Simulation summary

Formula, Symmetry, Case, Functional, Remark, Maximum zone-center phonon frequency (no LO-TO splitting) [cm^-1], experiment
Au2Al, Cmmm, -, PBEsol, without LO-TO splitting, 264, -
delafossite LaCuO2, R-3m, [11-20] axis strained uniaxially by +2%, LDA, without LO-TO splitting, 674, "unstrained LaCuO2 (3-layer polytype, R-3m): highest zone-centre phonon = 652 cm⁻¹ (powder, Raman)"
AuSnSb, P3m1, at 6 GPa, HSE06, without LO-TO splitting, 143, -
HfTa3CN3, Pm-3m, -, HSE06, without LO-TO splitting, 602, -
Ag10PtAu, Fmmm, (100)-plane biaxial strain: +3%, r2SCAN, without LO-TO splitting, 172, -
HfMnCoGe, F-43m, -, GAM, without LO-TO splitting, 281, -
BaSrZnMoO6, F-43m, -, vdW-DF-C09, without LO-TO splitting, 812, -
ZnPtSn, F-43m, -, PET-MAD-S 1.6 (machine-learned potential), without LO-TO splitting, 155, -